First-principles data

At the DFT-PBE level, O3PbSi in Pm-3m, No. 221 shows a density ρ of 8.941 g/cm³, an average nearest-neighbor distance of 2.029 angstrom, a lattice parameter along the a axis of 3.747 angstrom and an avg. NN distance at the Si site (6 neighbors) of 1.874 angstrom. When O3PbSi (monoclinic, P2/c) is measured, the density is 6.49 g/cm³ (293 K).
According to DFT-PBEsol, K2CaTiO4 in Pmm2 has a density ρ of 3.446 g/cm³, an average nearest-neighbor distance of 2.176 angstrom, a lattice parameter along the a axis of 3.118 angstrom, a b-axis length of 4.477 angstrom, a c-axis length of 7.945 angstrom and an avg. NN distance at the Ca site (6 neighbors) of 2.315 angstrom.
According to SevenNet-0 (machine-learned potential), MnVAs2Br2 in Pm (remark: doubtful: it relaxed to a cell whose proportions differ from the given one's by over 8%) has a volume of 20 Å3/atom.
At the PET-OMat-S (machine-learned potential) level, Cd2ZnSe3 in I-4m2 shows a volume of 28 Å3/atom.
According to DFT-PBE, AgO3Ta in Cmcm, No. 63 has a volume of 18 Å3/atom. When AgO3Ta (R3c) is measured, the volume is 12.10 Å³/atom (diffraction).
According to MACE-MPA-0+D3(BJ) (machine-learned potential), Na3AsS4 in I-43m has a volume of 21 Å3/atom.
According to PBE+D3(BJ), 2H-SnS2 in P-3m1 (-0.8% biaxial strain in the (0001) plane) has a static εr of 15. When unstrained SnS2 (P-3m1) is measured, the static permittivity is 17.8 (in the basal plane, infrared reflectivity).
According to DFT-r2SCAN, Mn3Nb2O8 in C2/c, No. 15 has a magnetic moment of 0.0 μ_B/atom.
According to DFT-PBEsol, AgCuS in Cmcm, No. 63 has a volume of 18 Å3/atom. When AgCuS (Cmcm) is measured, the volume is 18.00 Å³/atom (diffraction).
According to DFT-r2SCAN, Co6TaW in P4/mmm, No. 123 has a density ρ of 12.98 g/cm³, an average nearest-neighbor distance of 2.510 angstrom, a lattice parameter along the a axis of 3.581 angstrom, a c-axis length of 7.164 angstrom and an avg. NN distance at the Co site (12 neighbors) of 2.533 angstrom.
At the DFT-PBE level, MnO4P in Cmcm, No. 63 (biaxially strained by -2% in the (001) plane) shows a volume of 11 Å3/atom.
At the DFT-PBE level, AsNa3 in Fm-3m, No. 225 ([110] axis strained by -1.5%, remaining dimensions unchanged) shows a computed lowest direct bandgap of 0.284 eV.